Experimentally, LaSe (Fm-3m) has a volume of 27.60 Å³/atom (diffraction). At the LAK level, rock-salt lanthanum monoselenide shows a mean atomic volume of 29.8 Å^3/atom.
When Tl2CeP2S7 (P21/c) is measured, the volume is 25.06 Å³/atom (175 K, diffraction). According to r²SCAN, Tl2CeP2S7 (P2_1/c, monoclinic) has a mean atomic volume of 26.4 Å^3/atom.
Experimentally, Cr5B3 (I4/mcm) has a volume of 9.91 Å³/atom (diffraction). At the vdW-DF2 level, Cr5B3 (I4/mcm) shows a mean atomic volume of 9.6 Å^3/atom.
At the r2SCANh level, CsInCl3 (I4/m) shows a mean atomic volume of 32.4 Å^3/atom.
When OsP2 (Pnnm) is measured, the volume is 14.45 Å³/atom (120 K, diffraction). According to HSE06, marcasite-type osmium diphosphide (Pnnm, orthorhombic) has a mean atomic volume of 14.5 Å^3/atom.
Measurements on NbSe3 (P21/m) find a volume of 21.24 Å³/atom (diffraction). At the OFR2 level, NbSe3 (P21/m) shows a mean atomic volume of 21.7 Å^3/atom.
In the lab, TiS3 (P21/m) shows a volume of 18.12 Å³/atom (293 K, diffraction). At the r2SCANh level, titanium trisulfide (TiS3) (P2_1/m, monoclinic) shows a mean atomic volume of 19.2 Å^3/atom.
In experiments on Ba(IO3)2·H2O (C2/c), the volume is 14.91 Å³/atom (diffraction). At the AM05 level, Ba(IO3)2·H2O (C2/c, monoclinic) shows a mean atomic volume of 15.2 Å^3/atom.
In experiments on Fe3Ga (Pm-3m), the volume is 12.45 Å³/atom (diffraction). According to r2SCAN+D4, D03 Fe3Ga (Fm-3m, cubic) has a mean atomic volume of 12.0 Å^3/atom.
In experiments on SiSe2 (Ibam), the volume is 28.25 Å³/atom (diffraction). According to B3LYP, orthorhombic silicon diselenide (remark: it relaxed far from the starting structure) has a mean atomic volume of 88.7 Å^3/atom.
Measurements on CdCO3 (R-3c) find a volume of 11.39 Å³/atom (diffraction). According to r2SCAN+D4, otavite (cadmium carbonate) has a mean atomic volume of 11.4 Å^3/atom.
As measured, YMnO3 (P63cm) has a volume of 12.49 Å³/atom (diffraction). At the vdW-DF2 level, h-yttrium manganite (P6_3cm, hexagonal) shows a mean atomic volume of 13.2 Å^3/atom.
Experimentally, PrPt2 (Fd-3m) has a volume of 19.09 Å³/atom (diffraction). At the PBEsol level, cubic Laves phase PrPt2 shows a mean atomic volume of 19.2 Å^3/atom.
When BaMnO3 (P63/mmc) is measured, the volume is 13.03 Å³/atom (diffraction). According to AM05, barium manganite (BaMnO3) (P6_3mc, hexagonal) has a mean atomic volume of 13.2 Å^3/atom.
In experiments on ErAu (Pm-3m), the volume is 22.08 Å³/atom (diffraction). At the revPBE+D3 level, B2 ErAu shows a mean atomic volume of 21.6 Å^3/atom.
As measured, AlSb (F-43m) has a volume of 28.86 Å³/atom (diffraction). At the AM05 level, AlSb (F-43m) shows a mean atomic volume of 29.4 Å^3/atom.
In experiments on CoSe2 (Pa-3), the volume is 16.76 Å³/atom (diffraction). According to HSE06, trogtalite (cobalt diselenide) has a mean atomic volume of 17.7 Å^3/atom.
Experiment gives Ce2O3 (P321) a volume of 15.80 Å³/atom (diffraction). According to r2SCANh, hexagonal cerium(III) oxide has a mean atomic volume of 15.8 Å^3/atom.
Measurements on Na2SO3 (P-3) find a volume of 13.10 Å³/atom (diffraction). At the r2SCAN+D4 level, sodium sulfite (Na2SO3) (P-3, trigonal) shows a mean atomic volume of 12.8 Å^3/atom.
As measured, UO (Fm-3m) has a volume of 14.89 Å³/atom (diffraction). According to r2SCAN+D3, uranium monoxide (UO) (Fm-3m, cubic) has a mean atomic volume of 14.3 Å^3/atom.
According to r2SCAN+rVV10, ammonium chloride phase III has a mean atomic volume of 9.1 Å^3/atom.
As measured, TaMn2 (P63/mmc) has a volume of 13.26 Å³/atom (diffraction). According to r2SCAN+D3, TaMn2 (P63/mmc) has a mean atomic volume of 14.0 Å^3/atom.
At the rev-vdW-DF2 level, cubic Laves phase ytterbium dialuminide shows a mean atomic volume of 20.0 Å^3/atom.
Experimentally, Ag2Te (P21/c) has a volume of 22.61 Å³/atom (diffraction). At the r2SCAN0 level, beta-silver telluride (P2_1/c, monoclinic) shows a mean atomic volume of 23.2 Å^3/atom.
At the B3LYP level, C15 RbBi2 shows a mean atomic volume of 39.6 Å^3/atom.
Experimentally, InP (F-43m) has a volume of 25.27 Å³/atom (diffraction). According to PBE, zinc-blende indium phosphide has a mean atomic volume of 26.4 Å^3/atom.
In the lab, SrGeO3 (C2/c) shows a volume of 15.91 Å³/atom (293 K, diffraction). At the LDA level, SrGeO3 (Pm-3m) shows a mean atomic volume of 10.7 Å^3/atom.
At the HSEsol level, pyrochlore La2Hf2O7 (Fd-3m) shows a mean atomic volume of 13.8 Å^3/atom.
At the r²SCAN level, chalcopyrite CdSiAs2 (I-42d) shows a mean atomic volume of 23.9 Å^3/atom.
Experiment gives TiB2 (P6/mmm) a volume of 8.55 Å³/atom (diffraction). At the revPBE level, AlB2-type titanium diboride (P6/mmm, hexagonal) shows a mean atomic volume of 8.7 Å^3/atom.
In the lab, LuIr2 (Fd-3m) shows a volume of 17.25 Å³/atom (diffraction). At the MACE-MPA-0 (a learned potential that was trained on PBE), at its own relaxed structure and not DFT's level, cubic Laves phase LuIr2 shows a mean atomic volume of 17.7 Å^3/atom.
At the BLYP level, CeRhIn5 (P4/mmm) shows a mean atomic volume of 25.9 Å^3/atom.